FeOCl-type zirconium nitride bromide was studied in r2SCAN+rVV10, where its mean atomic volume equals 21.5 Å³/atom. Experiment gives ZrNBr (Pmmn) a volume of 21.37 Å³/atom (diffraction). Hf9Mo4Si (P6_3/mmc) was studied in r2SCAN, where its mean atomic volume equals 19.9 Å³/atom. Na2ZnO2 (P2_1/c) was studied in HSE06, where its mean atomic volume equals 13.1 Å³/atom. Within r2SCAN+rVV10, LiY3Te4 (I4/mmm) is found to have a mean atomic volume of 28.5 Å³/atom. Within r2SCAN, ZnGa2SiP4 (I-42m) is found to have a mean atomic volume of 19.6 Å³/atom. Pt16O31 (Cm) (spin-restricted) was studied in r2SCAN, where its mean atomic volume equals 10.9 Å³/atom. Within r2SCAN, LaMo6S8 (lanthanum molybdenum sulfide) (R-3) is found to have a mean atomic volume of 18.8 Å³/atom. Ca8Ge7VO24 (P-1) was studied in r2SCANh, where its mean atomic volume equals 10.3 Å³/atom. Within r2SCAN, Zr5Pb3B (P6_3/mcm) is found to have a mean atomic volume of 21.3 Å³/atom. ZrSi2O6 (C2/c) was studied in HSE06, where its mean atomic volume equals 13.3 Å³/atom. Within HSE06, In12TaSb3O28 (C2/m) is found to have a mean atomic volume of 12.1 Å³/atom. Within r2SCAN, Hf5Ga2C3 (R-3m) (spin-restricted) is found to have a mean atomic volume of 15.5 Å³/atom. CaPtSn (Pnma) was studied in r2SCAN, where its mean atomic volume equals 22.4 Å³/atom. LiIr2O6 (P321) was studied in r2SCAN, where its mean atomic volume equals 9.7 Å³/atom. Within r2SCAN, Hf2Ta2C3F (R3m) (no spin) is found to have a mean atomic volume of 14.1 Å³/atom. Pb7Sn8MoTe16 (Fmm2) was studied in r2SCAN+rVV10, where its mean atomic volume equals 32.3 Å³/atom. Within r2SCAN, NbFeSi2 (Pbam) is found to have a mean atomic volume of 13.1 Å³/atom. Within r2SCAN, Ho2Rh3In (P-3m1) is found to have a mean atomic volume of 18.3 Å³/atom. LuTa3O9 (P2_1/m) was studied in r2SCAN, where its mean atomic volume equals 12.1 Å³/atom. Within r2SCAN, ScRhZn (I4mm) is found to have a mean atomic volume of 15.9 Å³/atom. Ta3S4 (P6_3/m) was studied in r2SCAN, where its mean atomic volume equals 19.2 Å³/atom. Within r2SCAN, Ti2Ni3Cu3 (R32) is found to have a mean atomic volume of 12.2 Å³/atom. Ba2TmBiO6 (R-3) was studied in r2SCAN, where its mean atomic volume equals 15.5 Å³/atom. Hf2SnSb3 (Pmn21) was studied in r2SCAN+rVV10, where its mean atomic volume equals 23.4 Å³/atom.